Computed values

Compound & Symmetry & System & Theory & Remark & Result & lab value \\
\hline
trigonal InSnSb & P3m1, no. 156 & uniaxial strain ∥ [0001]: +1.5% & GGA-PBEsol & - & density of states within about 0.2 eV of the Fermi level 0.394 states/eV per atom; mean Fermi velocity 9.101 10⁵ m/s & - \\
monoclinic Ba$_2$AuIn$_3$ & Cm, no. 8 & (001) plane strained biaxially by -3% & CHGNet 0.3.0 (machine-learned potential) & - & volume 31.8 Å³ per atom & - \\
fluorite-type AuIn$_2$ & - & - & GGA-PBEsol & - & bulk modulus 69 GPa & - \\
monoclinic ordered CdBr$_{0.75}$Cl$_{1.25}$ & Pm, no. 6 & - & HSE06+D3(BJ) & - & bulk modulus 23 GPa & - \\
InGaAl2N4 & Cm & - & PET-OMAD-S (machine-learned potential) & - & shear modulus (Hill average) 85.66 GPa; Young's modulus (Hill average) 220.8 GPa; Poisson's ratio (Hill average) 0.289; Vickers hardness (empirical estimate) 12.94 GPa; longitudinal speed of sound in a polycrystal 7.490 km/s; transverse speed of sound in a polycrystal 4.083 km/s & - \\
tetragonal Cu$_2$InBS$_4$ & I-4, no. 82 & - & LDA & doubtful: it includes the strain energy of another functional's geometry & energy of mixing from CuInS2 and CuBS2 in the I-42d structure 29.21 meV/atom & - \\
hexagonal Lu$_2$Ni$_2$Te & P-6m2, no. 187 & - & HSE & - & density of states within about 0.2 eV of the Fermi level 0.707 states/eV per atom & - \\
hexagonal ZrNbGaC & P-6m2, no. 187 & - & HSE & - & density of states within about 0.2 eV of the Fermi level 0.268 states/eV per atom & - \\
trigonal CaNi$_2$AgZn$_2$ & P-3m1, no. 164 & - & r²SCAN+rVV10 & - & density of states within about 0.2 eV of the Fermi level 0.471 states/eV per atom & - \\
Al4As3Bi & Amm2 & - & r²SCAN & without LO-TO splitting & highest zone-center phonon 373 cm⁻¹ & - \\
CaCdYZn & P4mm & - & GGA-PBEsol & - & bulk modulus 48 GPa & - \\
monoclinic AgSr$_2$LaSe$_4$ & P2/m, no. 10 & - & GGA-PBEsol & - & volume 27.6 Å³ per atom & - \\
tetragonal CsCdP & P4/nmm, no. 129 & - & PBEsol+D3(BJ) & - & formation energy -0.41 eV per atom & - \\
1T-HfS2 & P-3m1 & - & QSGW & - & calculated smallest direct gap 3.161 eV & - \\
tetragonal SrC$_2$ & I4/mmm, no. 139 & - & GGA-PBEsol & without LO-TO splitting & highest zone-center phonon 1865 cm⁻¹ & highest zone-centre phonon 1852 cm⁻¹ (Raman) \\
Sr2Al2Si2P3N3 & P1 & - & vdW-DF3-opt1 & - & electron effective mass 0.47 electron masses & - \\